Simulation summary

PBEsol gives orthorhombic Rb₂Cu₂HfS₄ (C222) (ε_[001] = +1.5%, uniaxial) a volume of 23.5 Å³/atom.

r²SCAN+rVV10+SOC predicts that hexagonal FeGa₂Si (P6₃/mmc) ((0001) biaxial strain, ε = -3.6%) has a volume of 12.7 Å³/atom.

r²SCAN gives tetragonal CaCu₂Si₂N (I4/mmm) a volume of 14.7 Å³/atom.

LDA gives K4H2ClBr (P2/m) (at 6 GPa) a volume of 20.7 Å³/atom.

HSE06 gives tetragonal Cu₄SO₃ (I4̄2m) a volume of 12.5 Å³/atom.

PET-OMAD-S (machine-learned potential) predicts that orthorhombic Ti₂TaSi₆ (C222) has a volume of 14.0 Å³/atom.

SCAN+rVV10 gives orthorhombic MgScZnGa (Pmmm) a volume of 17.7 Å³/atom.

PBEsol predicts that cubic KBaAs (F4̄3m) has a volume of 38.2 Å³/atom.

PBEsol gives trigonal Ga₂AlP₃ (P3m1) ((0001) biaxial strain, ε = -1%) a volume of 19.9 Å³/atom.

MEAM (force field) gives tetragonal CoFe a volume of 11.6 Å³/atom. In experiments on CoFe (Pm-3m), the volume is 11.66 Å³/atom (diffraction).

OFR2 predicts that cubic WN (Pm3̄m) has a volume of 11.5 Å³/atom. In the lab, WN (P-6m2) shows a volume of 10.23 Å³/atom (diffraction).

SCAN+rVV10 gives cubic ScHfCo₄ (F4̄3m) a volume of 12.7 Å³/atom.

PBEsol gives tetragonal CaSnS₂ (P4/mmm) ((001) biaxial strain, ε = +3%) a volume of 24.3 Å³/atom.

PET-MAD-S 1.6+D3(BJ) (machine-learned potential) predicts that orthorhombic HfTiSi₂O₈ (C222) (ε_[010] = -2.25%, uniaxial) has a volume of 10.5 Å³/atom.

r²SCAN gives Cd4Hg4S7Se (P3m1) a volume of 26.1 Å³/atom.

r²SCAN gives tetragonal Sc₄PS₄ (I4/m) a volume of 19.9 Å³/atom.

CAM-B3LYP predicts that trigonal Sr₃Ag₂Mg₂P₄ (P3̄m1) ((101̄0) biaxial strain, ε = -2%) has a volume of 22.9 Å³/atom.

LDA gives BeHgZn2S4 (I-42m) a volume of 18.5 Å³/atom.

r²SCAN gives ScMo5 (C2/m) (at 12 GPa) a volume of 15.4 Å³/atom.

HISS+SOC predicts that TiPTe (Immm) has a volume of 18.2 Å³/atom.

r²SCAN predicts that tetragonal LiMnBr₄ (I4̄) has a volume of 31.2 Å³/atom.

N12 gives rhombohedral HfLi₃CuZn (R3m) a volume of 14.5 Å³/atom.

r²SCAN predicts that triclinic Pd₇PtIn₄ (P1̄) has a volume of 16.5 Å³/atom.

PBEsol gives VMoSi2 (Pmm2) a volume of 13.6 Å³/atom.